Task: estimate the MGGAC result for KAg3Se2 [P-3m1].
Answer: effective mass of electrons 0.41 m_e

When HfO2 (P21/c) at ambient pressure is measured, the highest zone-centre phonon is 773 cm⁻¹ (Raman scattering).
Q: What does GGA-PBEsol give for monoclinic hafnium oxide (at p = 4 GPa) (remark: without LO-TO splitting)?
A: The ω$_{max}$(Γ) is 777 cm^-1.

Q: What does SCAN0 give for monoclinic SrPbTi$_{2}$SnO$_{8}$ [Cm] (in the SrCaTi$_{2}$SnO$_{8}$ lattice)?
A: The calculated smallest valence-to-conduction band gap at the same k-point is 4.327 eV.

Task: estimate the GGA-PBEsol result for Be4ZrTi [Immm] (+1% biaxial strain in the (001) plane).
Answer: softest optical mode frequency at q = 0 (negative if unstable) 81.35 cm^-1

Task: estimate the r2SCANh result for triclinic AgMnInTe$_{3}$ [P1] (+1.5% (100) biaxial strain).
Answer: maximum site-projected spin moment 4.437 Bohr magnetons

Q: What does r²SCAN give for cubic RbKO [F-43m] (remark: without LO-TO splitting)?
A: The ω$_{max}$(Γ) is 196 cm^-1.

Task: estimate the PET-OMat-S (machine-learned potential) result for VNi2Al3 [P4/mmm].
Answer: V/N 13 Å3/atom

Q: What does r²SCAN give for orthorhombic BaSrZnSb₂ [Cmc2₁, orthorhombic]?
A: The effective mass of electrons is 0.28 m_e.

Q: What does HSE06@PBE give for tetragonal aluminum thiophosphate [I-4]?
A: The calculated smallest valence-to-conduction band gap at the same k-point is 3.683 eV.

Task: estimate the GGA-PBEsol result for monoclinic Ba$_{2}$Ag$_{5}$BiSe$_{3}$S$_{3}$ [Cm].
Answer: effective mass of electrons 0.53 m_e

Task: estimate the HSE result for tetragonal SrTi$_{2}$Ir$_{3}$ [P4/mmm].
Answer: softest optical mode frequency at q = 0 (negative if unstable) 64.63 cm^-1

Q: What does HSE give for hexagonal PbGe [P6$_{3}$mc] (in the SnGe lattice)?
A: The density of electronic states g(E) within roughly 0.2 eV on either side of the Fermi level is 0.039 states/eV per atom.

Q: What does DFT-LDA give for monoclinic Sc$_{6}$Bi$_{2}$SbS$_{3}$ [C2/m] (under uniaxial strain of +1.6% in the [010] direction)?
A: The density of electronic states g(E) within roughly 0.4 eV on either side of the Fermi level is 0.538 states/eV per atom, the E(ε) − E(0) is 1.260 meV per atom and the uniaxial stress (tension positive) is 1.487 GPa.

In the lab, unstrained CdSe (P63mc) shows a volume of 28.05 Å³/atom (diffraction).
Q: What does PBEsol+D3(BJ) give for zinc-blende CdSe [F-43m] (+2.4% biaxial strain in the (110) plane)?
A: The V/N is 28 Å3/atom.

Experimentally, LaSeF (P4/nmm) has a band gap of 2.2 eV.
Q: What does HSE give for LaSeF [Cmcm]?
A: The calculated band gap is 3.5 eV.

Task: estimate the optB88-vdW result for monoclinic Ba$_{2}$YAu$_{5}$S$_{6}$ [C2/m].
Answer: m$_{h}$* (harmonic average over directions) 0.539 m_e

Task: estimate the PBEsol+D3(BJ) result for triclinic KGaF$_{3}$ [P-1] (remark: doubtful).
Answer: m$_{h}$* (harmonic average over directions) 4.514 m_e

Task: estimate the GGA-PBEsol result for tetragonal SrZnGaN [P4/nmm].
Answer: softest optical mode frequency at q = 0 (negative if unstable) 77.60 cm^-1, phonon contribution to the basal-plane electrical resistivity at 300 K 10.56 micro-ohm cm, c-axis resistivity due to electron-phonon scattering at 300 K 67.70 micro-ohm cm, EPC constant λ 0.390 and electron mean free path at 300 K 10.88 nm

Q: What does r2SCAN+D3(BJ) give for monoclinic Ba$_{2}$LaNbO$_{6}$ [C2/m] (remark: without LO-TO splitting)?
A: The ω$_{max}$(Γ) is 771 cm^-1.

Q: What does AM05 give for Nb6PtAl [Pm-3]?
A: The calculated band gap is 0.0 eV.

Q: What does BEEF-vdW give for monoclinic TiPt$_{2}$Se$_{5}$Te [Cm] (at p = 3 GPa)?
A: The density of electronic states g(E) within roughly 0.2 eV on either side of the Fermi level is 0.207 states/eV per atom.

Q: What does HSE give for orthorhombic HfZrTi$_{2}$N$_{4}$ [Pmmm]?
A: The calculated band gap is 0.0 eV.

Experimentally, LuSi (Cmcm) has a resistivity of 77 μΩ cm (298 K).
Q: What does r²SCAN give for LuSi [Cmcm]?
A: The electron-phonon resistivity at 300 K is 19 micro-ohm cm.

Task: estimate the HSE result for orthorhombic Rh$_{2}$CdHg$_{3}$ [Cmmm] (under uniaxial strain of -1.5% in the [010] direction).
Answer: density of electronic states g(E) within roughly 0.2 eV on either side of the Fermi level 0.260 states/eV per atom, E(ε) − E(0) 1.300 meV per atom and uniaxial stress (tension positive) -1.429 GPa